Formula  Space group  Case  lab value  Functional  Remark  Result
Ba2SrSn2O7  I4/mmm  -  -  DFT (r2SCAN)  -  net magnetic moment μ 0.00 μB per atom
defect chalcopyrite cadmium indium telluride  I-4  -  CdIn2Te4 (I-42m): highest zone-centre phonon 169 cm⁻¹ (infrared reflectivity)  r2SCAN+rVV10  without LO-TO splitting  ω_max(Γ) 177 cm-1
ZnTiN2 (zinc titanium nitride)  Pna21  -  -  r2SCANh  without LO-TO splitting  ω_max(Γ) 788 cm-1
defect chalcopyrite zinc indium selenide  -  -  volume 26.60 Å³/atom (diffraction)  r2SCAN+rVV10  -  mean atomic volume 26.8 Å^3/atom
Hf2Mn3Ir  R-3m  -  -  DFT (r2SCAN)  the magnetic order is undecided  maximum magnetic moment on an individual atom 3.09 μB; spontaneous magnetization 0.00 T; unsigned degree of spin polarisation at EF 0.00 %; energy by which FM order is favored over the best competing order -54 meV per magnetic atom
ScHf3Co8  R3m  -  -  DFT (r2SCAN)  -  theoretical density 10.70 g cm⁻³; signed distance to the hull of all other phases (positive above) 18 meV/atom; cohesive energy (E_coh) 5.35 eV atom⁻¹; electronic DOS g(EF) 0.62 per eV per atom
Li2CdGeSe4  Pmn21  temperature: 300  -  Boltzmann equation in PET-MAD, on a structure that the potential relaxed and DFT didn't  -  coherence fraction κC/κL at 300 K (MLIP, BTE) 2.00 %; fraction of the scattering of heat-carrying phonons arising from four-phonon (4ph) processes at 300 K in a Boltzmann transport calculation with a machine learning interatomic potential (MLIP) 12.0 %; MLIP-BTE mean free path Λ50 at 50% thermal conductivity accumulation at 300 K 87.3 nm; a-axis lattice thermal conductivity at 300 K (BTE, machine-learned potential) 4.08 W/(m K); lattice thermal conductivity along the b axis at 300 K from the Boltzmann transport equation with a machine-learning potential 2.37 W/(m K); c-axis κ_lat at 300 K from Boltzmann transport with a machine-learned force field 3.89 W/(m K)
Sr3Ge2As4  P21/c  -  -  DD-r2SCANH with spin-orbit coupling  -  lowest direct band-to-band transition energy minus band gap in DD-r2SCANH 0.08 eV